## Ti3LiAl2 (space group Cmmm)
r2SCAN results
λe-ph: 0.401
mean free path of electrons at 300 K: 3.597 nm

## PdTe (space group Cmcm, No. 63)
PBEsol results
λe-ph: 0.317
mean free path of electrons at 300 K: 10.13 nm
experiment: PdTe (P63/mmc): electron–phonon coupling constant 0.7 (polycrystal, by McMillan's formula, McMillan formula from Tc and a Debye temperature of 200 K)

## Ta3MoSnP3 (space group Amm2, No. 38)
r2SCAN results
λe-ph: 0.605
mean free path of electrons at 300 K: 2.678 nm

## La3YO (space group Pm-3m, No. 221)
r2SCAN results
λe-ph: 0.527
mean free path of electrons at 300 K: 4.269 nm

## HfTa2NbC4 (space group Pmm2, No. 25), constrained to the HfTa2VC4 lattice
PBEsol results
λe-ph: 0.606
mean free path of electrons at 300 K: 5.881 nm

## A15 Nb3Sb, -1.2% (110) biaxial strain
PBEsol results
λe-ph: 0.296
mean free path of electrons at 300 K: 6.259 nm
experiment: unstrained Nb3Sb (A15, Pm-3n): electron–phonon coupling constant 0.3

## PtIrGe2 (space group Pmc21)
r2SCAN results
λe-ph: 0.236
mean free path of electrons at 300 K: 13.56 nm

## NbMo7 (space group Cmmm, No. 65)
r2SCAN results
λe-ph: 0.336
mean free path of electrons at 300 K: 15.46 nm

## NbVTa2 (space group Fm-3m, No. 225), constrained to the NbVMo2 lattice
r2SCAN results
λe-ph: 1.174
mean free path of electrons at 300 K: 2.675 nm

## ScNi4In (space group F-43m)
PBEsol results
λe-ph: 0.238
mean free path of electrons at 300 K: 5.066 nm

## Cu3Pt (space group Pmm2, No. 25)
PBEsol results
λe-ph: 0.130
mean free path of electrons at 300 K: 28.07 nm

## In3Li (space group Pm-3m, No. 221)
PBEsol results
remark: doubtful: two programs disagree under PBEsol
λe-ph: 0.657

## La2PdZn (space group Amm2, No. 38)
r2SCAN results
λe-ph: 0.821
mean free path of electrons at 300 K: 1.999 nm

## Nb2WMoC4 (space group Cm, No. 8)
r2SCAN results
λe-ph: 0.770
mean free path of electrons at 300 K: 2.752 nm

## NbTa3Si2 (space group Fmm2)
r2SCAN results
λe-ph: 0.374
mean free path of electrons at 300 K: 4.846 nm

## Hf5AlC2 (space group P-6m2)
r2SCAN results
remark: doubtful
λe-ph: 0.762

## CaZn2Ge2 (space group C2/m, No. 12), constrained to the SrZn2Ge2 lattice
r2SCAN results
remark: doubtful
λe-ph: 0.159
mean free path of electrons at 300 K: 16.65 nm

## LaYCu2 (space group Amm2, No. 38), constrained to the LaYPd2 lattice
r2SCAN results
λe-ph: 0.675
mean free path of electrons at 300 K: 3.068 nm

## C54 TiSi2 (space group Fddd, No. 70)
r2SCAN results
λe-ph: 0.297
mean free path of electrons at 300 K: 12.12 nm

## ScAuZnIn (space group F-43m, No. 216)
r2SCAN results
remark: doubtful: two programs disagree under PBEsol
λe-ph: 0.414

## YScNi2Al4 (space group Amm2, No. 38)
r2SCAN results
λe-ph: 0.304
mean free path of electrons at 300 K: 8.899 nm

## InAuNiSn (space group P3m1, No. 156), +1.5% (11-20) biaxial strain
r2SCAN results
λe-ph: 0.431
mean free path of electrons at 300 K: 10.31 nm

## La2GeSi (space group Amm2, No. 38)
r2SCAN results
λe-ph: 0.495
mean free path of electrons at 300 K: 3.197 nm

## RuB (space group Immm, No. 71)
PBEsol results
λe-ph: 0.219
mean free path of electrons at 300 K: 17.84 nm